{"formula": "AlGaN2", "sg": "P3m1, no. 156", "case": "(0001) in-plane biaxial strain of +4.5%, no out-of-plane cell relaxation", "xc": "CHGNet 0.3.0 (machine-learned potential)", "ΔE vs. the undeformed cell [meV/atom]": 54.34, "mean in-plane stress σ_∥ (positive = tensile) [GPa]": 15.84}
{"formula": "MoTaV2P4", "sg": "P-6m2, no. 187", "case": "(0001) in-plane biaxial strain of -3%, no out-of-plane cell relaxation", "xc": "PET-MAD-S 1.6 (machine-learned potential)", "ΔE vs. the undeformed cell [meV/atom]": 32.81, "mean in-plane stress σ_∥ (positive = tensile) [GPa]": -13.41}
{"formula": "Cr3TiO6", "sg": "R3, no. 146", "xc": "GGA-PBEsol", "remark": "doubtful: it includes the strain energy of another functional's geometry", "heat of formation [eV atom⁻¹]": -2.25}
{"formula": "NiRuSi2", "sg": "P21, no. 4", "case": "ε_[001] = -3%, uniaxial", "xc": "vdW-DF-cx", "calculated band-gap energy [eV]": 0.00}
{"formula": "V4NbC3", "sg": "P63/mmc, no. 194", "case": "at a pressure of 5 GPa", "xc": "GGA-PBEsol", "volume [Å³/atom]": 10.4}
{"formula": "CuCo7Ta4", "sg": "C2/m, no. 12", "xc": "revPBE", "electronic DOS in a window of about ±0.4 eV centered on the Fermi energy [states/eV per atom]": 1.447}
{"formula": "Ag2K2SeTe", "sg": "P4mm, no. 99", "case": "under biaxial strain of +1% in the (001) plane", "xc": "GGA-PBEsol", "ΔE vs. the undeformed cell [meV/atom]": 0.480, "mean in-plane stress σ_∥ (positive = tensile) [GPa]": 0.429}
{"formula": "Mo4S4SeTe3", "sg": "P3m1", "case": "+1.5% shear strain between [11-20] and [1-100]", "xc": "r²SCAN+rVV10", "remark": "doubtful: the gap is so narrow that the bands may be crossed or inverted", "calculated minimum direct band gap [eV]": 0.542}
{"formula": "WMoO6", "sg": "Amm2", "case": "-2% biaxial strain in the (001) plane", "xc": "CHGNet 0.3.0 (machine-learned potential)", "ΔE vs. the undeformed cell [meV/atom]": 8.773, "mean in-plane stress σ_∥ (positive = tensile) [GPa]": -4.928}
{"formula": "GeSiC2", "sg": "P-6m2, no. 187", "xc": "PBE0", "calculated band-gap energy [eV]": 2.99}
{"formula": "B32 AlLi", "xc": "GGA-PBEsol", "remark": "without LO-TO splitting", "highest optical phonon frequency at Γ [cm^-1]": 368}
{"formula": "Bi2K3", "sg": "C2/c, no. 15", "xc": "GGA-PBEsol", "ρ_calc [g/cm3]": 4.465, "average nearest-neighbor distance [Å]": 3.341, "cell length a [Å]": 9.237, "b [Å]": 9.669, "lattice constant c [Å]": 9.211, "interaxial angle β in the conventional cell [°]": 104.5}
{"formula": "epsilon-SnAg3", "sg": "Pmmn, no. 59", "case": "under biaxial strain of +0.8% in the (010) plane", "xc": "rSCAN", "electronic DOS in a window of about ±0.2 eV centered on the Fermi energy [states/eV per atom]": 0.268}
{"formula": "hexagonal CrSi2", "case": "at a pressure of 4.5 GPa", "xc": "optB88-vdW", "remark": "without LO-TO splitting", "highest optical phonon frequency at Γ [cm^-1]": 468, "experiment": "CrSi2 (P6422) at ambient pressure: highest zone-centre phonon = 456 cm⁻¹ (single crystal, 295 K, circularly polarised Raman)"}
{"formula": "L10 CuNi", "case": "ε_[110] = -1%, uniaxial", "xc": "LDA", "calculated band-gap energy [eV]": 0.00}
{"formula": "Ge3SiO8", "sg": "C2/m, no. 12", "case": "ε_[100] = -2.4%, uniaxial", "xc": "GGA-PBEsol", "maximum distance from Si to its first-shell neighbors [Å]": 1.821, "mean ε_trans [%]": 0.738}